Calculated properties

DFT (PBE) predicts that HfRe (space group P6̄m2) (remark: doubtful) has an E_form of 0.2 eV/atom.
rev-vdW-DF2 gives 1T-MoTe2 (space group P-3m1) an E_form of -0.1 eV/atom. In experiments on MoTe2 (P21/m), the formation enthalpy is -84 kJ/mol, or -0.2902 eV/atom (powder, 298.15 K, quoted from O'Hare and Hope).
Stillinger-Weber (force field) predicts that CdZn₂Se₃ (space group P3m1) has a compression modulus of 62 GPa.
DFT (r2SCAN) predicts that spinel CdGa₂O₄ (space group Fd3̄m) (remark: doubtful: it includes the strain energy of another functional's geometry) has an E_form of -1.9 eV/atom. In the lab, CdGa2O4 (Fd-3m) shows a formation enthalpy of -2.008 eV/atom (298 K).
DFT (PBE) predicts that cubic CaTiO₃ (at 2.5 GPa) has a cell volume per atom of 12 Å³/atom. When CaTiO3 (Pnma) at ambient pressure is measured, the volume is 11.18 Å³/atom (diffraction).
PET-OMat-S (machine-learned potential) predicts that ZrTiSi₂ (space group Pmc2₁) has a Hill-averaged shear modulus G_H of 87.28 GPa and an isotropic Young's modulus in the Voigt–Reuss–Hill (VRH) scheme of 216.9 GPa.
MACE-MPA-0 (machine-learned potential) predicts that 3C-SiC (space group F4̄3m) (+0.5% biaxial strain in the (001) plane) has a cell volume per atom of 11 Å³/atom. When unstrained SiC (F-43m) is measured, the volume is 10.35 Å³/atom (diffraction).
PET-OMat-S (machine-learned potential) gives rocksalt LuTe (space group Fm3̄m) (remark: without LO-TO splitting) a highest phonon wavenumber at q = 0 (without LO–TO splitting) of 142 cm-1.